| Crystal | Space group | experimental value | Functional | Volume per atom [A^3/atom] |
|---|---|---|---|---|
| YbRhIn4 | Pmma | - | DFT-r2SCAN | 22.6 |
| tetragonal Bi1 La5 Si2 | I4/mcm | - | DFT-r2SCAN | 30.9 |
| orthorhombic Ag1 Ti5 Zn6 | Immm | - | DFT-r2SCAN | 15.4 |
| AuAsTe | Cm | - | r2SCAN+rVV10 | 24.4 |
| monoclinic Co1 Li4 Mn1 O6 | C2 | - | r2SCAN+U | 8.1 |
| Ca3Ag4In4 | Immm | - | DFT-r2SCAN | 24.4 |
| orthorhombic La2 Sc1 Sn2 | Immm | - | DFT-r2SCAN | 30.8 |
| CaSnN2 | I-42d | - | DFT-r2SCAN | 15.8 |
| trigonal Cs1 I6 Na1 Sn1 | P312 | - | r2SCAN+rVV10 | 48.8 |
| hexagonal Ba1 Pd3 Zn2 | P6/mmm | - | DFT-r2SCAN | 18.9 |
| tetragonal At1 H1 Na2 | P4/nmm | - | DFT-r2SCAN | 25.0 |
| Zr3Mn6P5 | Pmmn | - | DFT-r2SCAN | 14.1 |
| triclinic PtC10N2H8Br2Cl2 | P-1 | volume = 13.07 Å³/atom (150 K, diffraction) | r2SCAN+rVV10 | 12.7 |
| hexagonal O1 Sc1 | P63/m | - | DFT-r2SCAN | 16.4 |
| tetragonal B1 Ir1 Mg1 Ni2 | P4/mmm | - | DFT-r2SCAN | 12.0 |
| rhombohedral Mo4 V1 W8 | R-3m | - | DFT-r2SCAN | 15.6 |
| monoclinic K4 Ni1 O8 Pd3 | C2/m | - | r2SCAN+U | 13.2 |
| tetragonal Al5 Zn2 Zr1 | I4/mmm | - | DFT-r2SCAN | 16.4 |
| monoclinic Ag2 Sn4 Sr3 | C2/m | - | DFT-r2SCAN | 29.2 |
| NaLiCrCl6 | P312 | - | r2SCAN+U | 22.2 |
| monoclinic Ir1 Rh3 Sn4 | Pm | - | DFT-r2SCAN | 18.9 |
| orthorhombic Ag5 Ca6 Cu1 | Cmmm | - | DFT-r2SCAN | 24.6 |
| monoclinic Na1 Se2 Tl3 | C2/m | - | r2SCAN+rVV10 | 31.2 |
| monoclinic Ge1 Sb2 Ti8 | C2/m | - | DFT-r2SCAN | 17.4 |
| orthorhombic Ag1 Co1 Zn6 | Pmm2 | - | DFT-r2SCAN | 13.8 |
| orthorhombic N3 Ti2 Zr1 | Immm | - | DFT-r2SCAN | 10.4 |
| NaLiBrCl | P63mc | - | r2SCAN+rVV10 | 23.8 |
| orthorhombic ordered Cs0.8Rb0.2At | Immm | - | r2SCAN+rVV10 | 58.5 |
| Cu8P | I4/mmm | - | DFT-r2SCAN | 11.6 |
| cubic Dy3 Ga2 Ni6 | Im-3m | - | DFT-r2SCAN | 15.6 |
| cubic Cu3 Si1 | Fm-3m | - | DFT-r2SCAN | 11.7 |
| Nb6VW | Amm2 | - | DFT-r2SCAN | 17.3 |